Calculated properties

Crystal & Space group & System & Functional & Remark & Result & measured \\
\hline
Mn2P & P-62m & ferromagnetic order & RPBE & - & magnetic moment per atom 1.19 μB/atom & - \\
InCuGa2O4 & P-6m2 & - & PBEsol & - & volume per atom 11.8 Å³ per atom & - \\
ordered Si0.5Ge0.5 & Pmma & under 6 GPa pressure & SevenNet-l3i5 (machine-learned potential) & - & volume per atom 20.6 Å³ per atom & - \\
Pt2AgCu3 & Pm & - & LDA & - & DOS within ~0.2 eV of EF 0.357 states/eV per atom & - \\
ordered Sn0.6Ge0.4 & R-3m & - & rVV10 & - & volumetric mass density 6.429 g/cm³; average distance from each atom to its closest neighbor 3.170 angstrom; lattice parameter a 3.374 angstrom; cell parameter along the c axis 39.40 angstrom; avg. NN distance at the Sn site (12 neighbors) 3.352 angstrom & - \\
Zn2HfSnO6 & R3 & -1% biaxial strain in the (0001) plane & MACE-MPA-0 (machine-learned potential) & - & strain energy per atom 2.444 meV per atom; average in-plane normal stress (+ tensile, − compressive) -3.277 GPa & - \\
ordered Sn0.5Ge0.25Si0.25 & P-4m2 & - & PBE+D3 & without LO-TO splitting & highest-frequency Γ mode without LO–TO splitting 318 cm^-1 & - \\
ordered Ge0.25Si0.75O2 & Cmmm & - & rigid-ion Morse (force field) & without LO-TO splitting & highest-frequency Γ mode without LO–TO splitting 1022 cm^-1 & - \\
Ag2NiSn & F-43m & -1.5% axial strain in the [001] direction & PBEsol & - & DOS within ~0.2 eV of EF 0.416 states/eV per atom; average electron speed at the Fermi level 8.031 10⁵ m/s; strain energy per atom 0.490 meV per atom; uniaxial stress (tension positive) -0.313 GPa & - \\
HfVS4 & P-6m2 & - & WC & doubtful: it includes the strain energy of another functional's geometry & heat of formation -1.28 eV/atom & - \\
In3GaSb4 & P-43m & - & PBEsol & doubtful & empirically estimated Vickers hardness 2.878 GPa; isotropic aggregate VP 3.525 km/s; transverse sound velocity vt of the polycrystalline aggregate 1.833 km/s; Debye temperature from elastic constants 190.4 K & - \\
hexagonal ReB2 & - & -2% axial strain in the [1-100] direction & PET-OMat-S (machine-learned potential) & - & volume per atom 9.0 Å³ per atom & unstrained ReB2 (P63/mmc): volume 9.08 Å³/atom (diffraction) \\
ScAl3C3 & P6_3/mmc & - & PBEsol & without LO-TO splitting & highest-frequency Γ mode without LO–TO splitting 786 cm^-1 & - \\
ordered Hf0.5Zr0.5S2 & P-3m1 & under 2 GPa pressure & PBE+D3(BJ) & - & ΔV/V0 -4.636 % & - \\
GaAlO3 & R-3 & - & PBE & - & lattice parameter a 4.932 angstrom; cell parameter along the c axis 13.41 angstrom; volumetric mass density 5.104 g/cm³; average distance from each atom to its closest neighbor 1.899 angstrom; shortest O–X distance (X in the first shell) 1.890 angstrom; distance from O to its farthest first-shell neighbor 2.132 angstrom & - \\
B2NSb & P-6m2 & - & rev-vdW-DF2 & - & heat of formation 1.59 eV/atom & - \\
ordered LiTa0.5Nb0.5O3 & R-3 & - & PBE0@PBE & - & theoretical smallest direct gap 5.591 eV & - \\
B2 RuTa & - & - & PBEsol & - & DOS within ~0.2 eV of EF 1.537 states/eV per atom; average electron speed at the Fermi level 3.477 10⁵ m/s & - \\
ordered GaTe0.25Se0.25S0.5 & - & 2D sheet & BLYP & doubtful & ionisation energy 5.78 eV & - \\
hexagonal ZnTe & P6_3mc & +2.4% (0001) biaxial strain & PET-OMat-S (machine-learned potential) & - & strain energy per atom 9.621 meV per atom; average in-plane normal stress (+ tensile, − compressive) 2.120 GPa & - \\
InAlAsSb & R3m & - & PBE & - & DOS within ~0.2 eV of EF 0.047 states/eV per atom & - \\
rhombohedral Sb & R-3m & -2.25% axial strain in the [1-100] direction & PBE & doubtful & DOS within ~0.2 eV of EF 0.088 states/eV per atom & - \\
LiBSe2 & P3m1 & - & LDA & without LO-TO splitting & highest-frequency Γ mode without LO–TO splitting 791 cm^-1 & - \\
CdSnO3 & R32 & - & PBE & - & heat of formation -1.38 eV/atom & - \\
Li4SiO4 & P-1 & - & PBE0@PBE & - & theoretical band gap 7.39 eV & - \\
ordered Zr0.25Ti0.75Si0.75Ge0.25 & Pm & - & LAK & - & DOS within ~0.2 eV of EF 0.262 states/eV per atom & - \\
Nb3WC2 & Cm & - & PBE & doubtful: it includes the strain energy of another functional's geometry & heat of formation -0.47 eV/atom & - \\
antiperovskite Cu3PdN & - & +3% (110) biaxial strain & WC & doubtful & average in-plane normal stress (+ tensile, − compressive) 7.661 GPa & - \\
Sr2CrCoO6 & P4/mmm & - & WC & doubtful: it includes the strain energy of another functional's geometry & heat of formation -2.26 eV/atom & - \\
ZrTaSi2 & P2_1/m & -1.6% axial strain in the [001] direction & PBEsol & - & distance from Ta to its farthest first-shell neighbor 2.771 angstrom; mean lateral strain ε_lat 0.499 % & - \\
CoNiSi4 & P4/mmm & -4.5% (001) biaxial strain & LDA & - & volume per atom 11.9 Å³ per atom & - \\
antifluorite Rb2S & Fm-3m & - & LDA & - & static dielectric constant κ 5.9 & - \\